Compound	Space group	System	lab value	Functional	Remark	Result
La2MnAlO6	P4/mmm	-	-	PET-OMat-S (machine-learned potential)	-	bulk elastic modulus 163 GPa
BiSb3Se3Te3	R3m	-	-	PET-OMat-S+D3(BJ) (machine-learned potential)	-	G_Hill 18.50 GPa; Hill Young's modulus E_H 47.83 GPa
intermetallic SrEu2Au2	R-3	-	-	PBE+U	-	magnetic moment 2.93 μ_B/atom
gadolinium aluminum germanide (Gd2AlGe3)	Pnma	-	a = 6.803, b = 4.228, c = 17.817 Å (polycrystal, X-ray powder diffraction, on the paper's own axes)	PBE+U	-	lattice parameter a 6.863 Å; b-axis length 4.239 Å; unit-cell parameter c 18.00 Å
scandium disilicate	P2_1/m	-	-	vdW-DF-cx	doubtful: it includes the strain energy of another functional's geometry	E_form -3.25 eV per atom
CoP2O6	P42/mnm	-	-	PBE+U	-	electron effective mass m* 0.44 m_e
CaMg2PBi	P3m1	-	-	GW (G0W0@PBE)	-	theoretical minimum direct band gap 1.177 eV
PdAuSn2	P-3m1	+2% uniaxial strain along [0001], other dimensions held	-	PBE	-	DOS near E_F (about ±0.2 eV) 0.363 states/eV per atom; ⟨v_F⟩ 9.325 10⁵ m/s; ΔE vs. the undeformed cell 3.193 meV/atom; uniaxial stress (+ tensile, − compressive) 2.592 GPa
SnGeC14	P-4m2	under 8 GPa	-	GFN1-xTB (tight binding)	-	volume per atom 7.2 A^3/atom
Ge3SiO8	Immm	uniaxially strained by -1.2% along [100]	-	PET-OMat-S+D3(BJ) (machine-learned potential)	-	ΔE vs. the undeformed cell 1.857 meV/atom; uniaxial stress (+ tensile, − compressive) -5.449 GPa
indium niobium sulfide (InNbS4)	Cmmm	under 4 GPa	-	CHGNet 0.3.0 (machine-learned potential)	-	volume per atom 21.9 A^3/atom
rhombohedral aluminium carbide	-	(11-20) in-plane biaxial strain of +3.6%	-	WC	doubtful	electron effective mass m* 0.35 m_e
intermetallic YNiBi	F-43m	constrained to the YPtBi lattice	-	LDA (VWN)	-	theoretical energy band gap 0.00 eV
calcium cadmium zinc oxide (CaCd2ZnO4)	P1	-	-	LDA+U	doubtful: it includes the strain energy of another functional's geometry	energy difference ΔE with respect to the Pm arrangement having 46% dissimilar-atom pairs 2.551 meV/atom
K2MoCl3Br3	R3m	uniaxially strained by -0.75% along [0001]	-	PET-OMat-S (machine-learned potential)	-	volume per atom 30.9 A^3/atom
MoSi2-type AlAu2	-	-	-	PBE	-	calculated density 13.78 g/cm3; average nearest-neighbor distance ⟨d_NN⟩ 2.709 Å; lattice parameter a 3.059 Å; unit-cell parameter c 10.84 Å; average distance from the Al site to its 8 nearest neighbors 2.709 Å
magnesium cadmium zinc telluride (Mg2CdZn5Te8)	R3m	-	-	PET-OMat-S (machine-learned potential)	-	lowest Γ-point phonon frequency excluding acoustic modes (imaginary reported as negative) 16.49 cm⁻¹
potassium tungsten oxide (KW3O9)	P6mm	uniaxially strained by +2.4% along [0001]	-	PBE	-	volume per atom 14.6 A^3/atom
WCrN2	P3m1	-	-	SCAN	doubtful: it includes the strain energy of another functional's geometry	E_form -0.43 eV per atom
Sc2In2AlN5	R3m	+1.6% biaxial strain in the (0001) plane	-	LAK	-	theoretical minimum direct band gap 2.384 eV
In2PAs	P3m1	-	-	HSE03	-	theoretical energy band gap 0.48 eV
HfZrGe2O8	I-4	-	-	MACE-MPA-0+D3(BJ) (machine-learned potential)	-	bulk elastic modulus 220 GPa
TlI	-	sheet	-	SCAN	-	theoretical energy band gap 3.04 eV
CdSnCu2O4	Imm2	-	-	PBEsol	not the ground state	magnetic moment 0.08 μ_B/atom
NaZnCO3F	P-6m2	-	-	mBJ	-	theoretical energy band gap 6.01 eV
intermetallic WRuCuAl	Pmmm	under 2.5 GPa	-	r2SCAN	-	theoretical energy band gap 0.00 eV
Al2PAs	R3m	-	-	r2SCAN+D3(BJ)	-	E_form -0.66 eV per atom
Hf2MoWFe8	P3m1	-	-	PET-OMat-S (machine-learned potential)	-	volume per atom 13.0 A^3/atom
intermetallic TaW	Cmme	-	-	MACE-MPA-0 (machine-learned potential)	-	volume per atom 17.1 A^3/atom
gallium aluminum phosphide (Ga3AlP4)	R3m	under 3 GPa	-	PET-OMat-S (machine-learned potential)	-	volume per atom 20.1 A^3/atom
GePb3C4	R3m	-	-	optB88-vdW	-	E_form 1.25 eV per atom
LiPSe2	Cc	(100) in-plane biaxial strain of +0.8%	-	PBEsol	-	electron effective mass m* 0.43 m_e